Simulation summary

formula; space group; case; functional; remark; result; observed
chalcopyrite CuInSe2; -; +2.4% uniaxial strain along [110]; DFT (PBEsol); -; "unit-cell edge length a 5.836 angstrom; c-axis lattice parameter 11.42 angstrom; ρ_calc 5.743 g/cm^3; ⟨dNN⟩ 2.455 angstrom; d_min(In–first shell) 2.620 angstrom; longest In–neighbour distance in the first coordination sphere 2.630 angstrom"; unstrained CuInSe2 (chalcopyrite, I-42d): a = 5.78, c = 11.6 Å (300 K), density = 5.77 g/cm³
Rb2PtS2 (rubidium platinum sulfide); Immm; -1.5% biaxial strain in the (001) plane; PET-OMAD-S (machine-learned potential); -; average volume per atom 25.1 Å^3/atom; unstrained Rb2PtS2 (Immm): volume = 26.33 Å³/atom (diffraction)
NbMoN2; P-3m1; -; PET-MAD-S 1.6 (machine-learned potential); -; lowest zone-center optical phonon frequency (negative if imaginary) 162.8 1/cm; -
spinel MgTi2O4; -; +1% biaxial strain in the (001) plane; r2SCAN meta-GGA; -; average volume per atom 11.0 Å^3/atom; -
Ag9InSnBi intermetallic; P3m1; -; r2SCAN meta-GGA; doubtful: it includes the strain energy of another functional's geometry; heat of formation 0.05 eV/atom; -
Tl2Te5; I4/m; +1.6% biaxial strain in the (110) plane, other dimensions held; DFT (PBEsol); doubtful: the gap is so narrow that the bands may be crossed or inverted; calculated band-gap energy 0.03 eV; -
CdZn2S3 (cadmium zinc sulfide); P3m1; -1.5% uniaxial strain along [11-20]; HSE06@PBE; -; calculated Eg^dir 2.325 eV; -
Hf3Nb5N8 (hafnium niobium nitride); Fmm2; -1.5% biaxial strain in the (001) plane; MACE-MPA-0 (machine-learned potential); -; average volume per atom 10.9 Å^3/atom; -
SrCaRu2O6; I-42m; +2.4% biaxial strain in the (001) plane; DFT (PBE); -; perpendicular strain ε⊥ along the (001) normal -4.288 %; -
Gd2MnAlO6 (gadolinium manganese aluminum oxide); R-3; at 8 GPa; DFT (PBE); -; relative volume change -4.081 %; -
BaSnO2; P4mm; on the lattice of PbSnO2; optB88-vdW; -; lowest zone-center optical phonon frequency (negative if imaginary) 110.3 1/cm; -
AlNbC2 (aluminum niobium carbide); R-3m; -; DFT (PBE); -; "ρ_calc 5.666 g/cm^3; ⟨dNN⟩ 2.186 angstrom; unit-cell edge length a 3.124 angstrom; c-axis lattice parameter 14.97 angstrom; average nearest-neighbor distance at the 6-coordinate Al site 2.180 angstrom"; -
BiFeO3 (bismuth iron oxide); C2/m; -; DFT (PBEsol); not the ground state; average volume per atom 11.4 Å^3/atom; BiFeO3 (R3c): volume = 12.40 Å³/atom (10 K, diffraction)
high quartz (SiO2); -; +2% uniaxial strain along [0001], other dimensions held; r2SCAN meta-GGA; -; "energy difference ΔE with respect to the unstrained lattice 3.151 meV/atom; applied uniaxial stress (σ > 0 for tension) 4.154 GPa"; -
Ca3GeS; Imma; -4.5% uniaxial strain along [010], other dimensions held; DFT-LDA; -; calculated band-gap energy 0.47 eV; -
ordered In1.5Al0.5BN3; Amm2; -; rev-vdW-DF2; -; "ρ_calc 4.877 g/cm^3; ⟨dNN⟩ 1.714 angstrom; unit-cell edge length a 6.295 angstrom; lattice parameter b 2.992 angstrom; c-axis lattice parameter 17.25 angstrom; average nearest-neighbor distance at the 3-coordinate In site 2.031 angstrom"; -
TeO2; -; sheet; GLLB-SC; -; hole effective mass mh* harmonically averaged over directions 0.665 m0; -
matlockite (PbFCl); -; -1.5% biaxial strain in the (001) plane; RPBE; doubtful; hole effective mass mh* harmonically averaged over directions 0.988 m0; -
Cs4BiTaCl12 (cesium bismuth tantalum chloride); R-3m; +1% biaxial strain in the (0001) plane; r2SCAN+D3(BJ)-ATM; doubtful: the result may have an error that comes from the set-up or the analysis; me* 4.21 m0; -
ordered W0.5Mo0.5S1.5Se0.5; Cm; +6.75% shear strain between [001] and [010]; DFT (PBE); -; calculated Eg^dir 1.598 eV; -
Hf2Zr2Ti3N7; R3m; +1.5% biaxial strain in the (0001) plane, other dimensions held; DFT-LDA; -; "mean density of states in a window of roughly ±0.4 eV centred on EF 0.359 states/eV per atom; average in-plane stress (tensile positive) 9.480 GPa"; -
BiInSe2Te; -; sheet, -1% biaxial strain in its plane; DFT (PBEsol); -; "⟨dNN⟩ 2.822 angstrom; z_max − z_min of the atomic positions 7.029 angstrom; d_min(In–first shell) 2.683 angstrom; longest In–neighbour distance in the first coordination sphere 2.683 angstrom"; -
CaNbO2S; P4/mmm; on the lattice of SrNbO2S; DFT-LDA; -; "mean density of states in a window of roughly ±0.2 eV centred on EF 0.267 states/eV per atom; isotropic shear modulus μ (Hill approximation) 54.21 GPa; Hill-averaged Young's modulus 143.2 GPa; elastic modulus C11 318.3 GPa; elastic modulus C12 92.43 GPa; elastic modulus C13 40.74 GPa"; -
ordered Cd0.75Zn0.25Se0.5Te0.5; P3m1; -4.5% uniaxial strain along [0001]; Stillinger-Weber (force field); without LO-TO splitting; ω_max(Γ) 299 1/cm; -